Calculated properties

- InCu7O4 in No. 12, +3.6% isotropic strain within the (001) plane: optB88-vdW hole mass (harmonic mean over directions) 1.193 m_e, energy relative to the unstrained cell 2.968 meV/atom, mean in-plane stress, positive in tension 1.033 GPa
- Zn2As2O7 in C2/m: DFT (r2SCAN) (remark: doubtful: it includes the strain energy of another functional's geometry) formation energy -1.48 eV per atom
- Co in No. 225: MEAM (force field) shear modulus (Hill average) 88.49 GPa, Young's modulus (Hill average) 230.6 GPa, elastic constant C11 279.9 GPa, elastic constant C12 152.3 GPa, elastic constant C44 110.2 GPa; vs experiment: Young's modulus 199.7 GPa (β (fcc), 298 K), C11 225 GPa (298 K), C12 160 GPa (298 K), C44 92 GPa (298 K); Co (P63/mmc): shear modulus 76.532 GPa
- LiSbSe2 in No. 166: DFT-PBEsol theoretical smallest direct gap 0.537 eV